r²SCAN with spin-orbit coupling in second variation predicts that CrWCl6 in P-31m has a magnetic anisotropy energy density K calculated with the r²SCAN functional of -4.85 MJ/m³, an E_MCA per magnetic atom from r2SCAN of -3.236 meV and an orbital contribution μ_L to the moment of the most magnetic atom in r²SCAN of -0.021 Bohr magnetons. DFT-HSE06 predicts that La3SbO4Cl4 in Pmm2 has a computed bandgap energy of 4.77 eV. Experiment gives SnI4 (Pa-3) a formation enthalpy of -214.3 kJ/mol (298 K). r²SCAN+rVV10 predicts that stannic iodide (SnI4) in P-43m has a ΔE_f of -0.37 eV/atom. r²SCAN+rVV10 predicts that Tl3GeTe3 in P-1 (no spin) has an atomic volume of 34.6 Å^3/atom. r²SCAN+rVV10 predicts that CdGeSeBr2 in Cmc2_1 has a volumetric mass density of 5.13 g cm⁻³ and a cohesion energy of 2.87 eV/atom. DFT-r2SCAN predicts that Cs2NaInH6 in Fm-3m has a volumetric mass density of 3.92 g cm⁻³, an energy above the convex hull of competing phases of 3 meV/atom and a cohesion energy of 2.10 eV/atom. r²SCAN+U predicts that Co2MnFe2HfO8 in C2/m has a ΔE_f of -2.04 eV/atom. an optimally tuned hybrid (PBE-based) gives chalcopyrite CuBS2 a tuned short-range Fock exchange fraction α of 24.4 % and a WF spread Ω for the orbital used to tune the hybrid of 3.36 Å². r²SCAN+rVV10 gives rock-salt rubidium bromide in Fm-3m a net magnetization of 0.00 μB per atom. DFT-r2SCAN gives Dy4Rh7Sn6 in Im-3m a volumetric mass density of 10.43 g cm⁻³, an energy above the convex hull of competing phases of -20 meV/atom and a DOS(E_F) of 0.49 per eV per atom. In the lab, FeTa2O6 (P42/mnm) shows a volume of 11.52 Å³/atom (diffraction). DFT-PBE gives FeTa2O6 in R3 an atomic volume of 12.5 Å^3/atom. r²SCAN+U gives Cr2O(PO4) in C2/c a highest magnetic moment on any atom of 3.05 Bohr magnetons, a saturation magnetic polarisation J_s of 0.00 T and a FM stabilisation energy against the most favourable competing order of -96 meV per magnetic atom. DFT-r2SCAN predicts that K2Ag(CN)2 in I4/mmm has a volumetric mass density of 2.34 g cm⁻³, an energy above the convex hull of competing phases of 285 meV/atom, a cohesion energy of 4.34 eV/atom and a DOS(E_F) of 0.05 per eV per atom. DFT-PBE predicts that MoSCl3 in C2/c has a net magnetization of 0.00 μB per atom. DFT-r2SCAN predicts that TiMnAs in P4/nmm has a highest magnetic moment on any atom of 2.49 Bohr magnetons, a saturation magnetic polarisation J_s of 0.51 T, an unsigned degree of spin polarisation at E_F of 34 % and a FM stabilisation energy against the most favourable competing order of 42.6 meV per magnetic atom. DFT-PBE gives ZrPdAuSi2 in I-4m2 a net magnetization of 0.00 μB per atom. As measured, TiO2 (P42/mnm) has a band gap of 3.05 eV (rutile). DFT-r2SCAN predicts that rutile titanium(IV) oxide has a computed bandgap energy of 2.22 eV. r²SCAN+rVV10 gives Th2CS2 in P-3m1 a ΔE_f of -1.34 eV/atom. PBEsol's bands and phonons, by Fröhlich's formula gives bismuth tellurium iodide (BiTeI) in P3m1 a Fröhlich α (greater of the electron and hole values) of 1.5. DFT-r2SCAN gives ZrMoP in Pnma a volumetric mass density of 7.51 g cm⁻³, an energy above the convex hull of competing phases of 79 meV/atom, a cohesion energy of 5.90 eV/atom and a DOS(E_F) of 0.74 per eV per atom. DFT-r2SCAN gives cinnabar (mercury(II) sulfide) a net magnetization of 0.00 μB per atom. DFT-r2SCAN predicts that Ag5Fe3Al2S10 in C222 has a net magnetization of 0.00 μB per atom. DFT-r2SCAN predicts that Ti2Ga in P6_3/mmc has a volumetric mass density of 5.68 g cm⁻³, an energy above the convex hull of competing phases of -6 meV/atom, a cohesion energy of 4.53 eV/atom and a DOS(E_F) of 0.70 per eV per atom. r²SCAN+D4 gives Cl8O7 in P1 a net magnetization of 0.00 μB per atom. DFT-r2SCAN predicts that Li2TcO3 in C2/m has a highest magnetic moment on any atom of 0.98 Bohr magnetons. DFT-HSE06 predicts that LuBO3 in Pnma has a computed minimum vertical gap between the valence and conduction bands of 6.72 eV. r²SCAN+U gives MnCr2O6 in P42/mnm a highest magnetic moment on any atom of 2.70 Bohr magnetons, a saturation magnetic polarisation J_s of 0.96 T, an unsigned degree of spin polarisation at E_F of 100 % and a FM stabilisation energy against the most favourable competing order of 36.2 meV per magnetic atom. DFT-r2SCAN predicts that CuCdPS4 in Pna2_1 has a net magnetization of 0.00 μB per atom. r²SCAN+rVV10 gives Rh2I5Cl in Cc a net magnetization of 0.00 μB per atom. In experiments on Y2MgCu2 (P4/mbm), the volume is 21.76 Å³/atom (diffraction). DFT-r2SCAN gives Y2MgCu2 in P4/mbm an atomic volume of 21.6 Å^3/atom. DFT-PBE gives KCrTe2 in P-3m1 an atomic volume of 29.9 Å^3/atom. DFT-r2SCAN predicts that CdRu2O6 in P4_2/mnm has an atomic volume of 11.5 Å^3/atom.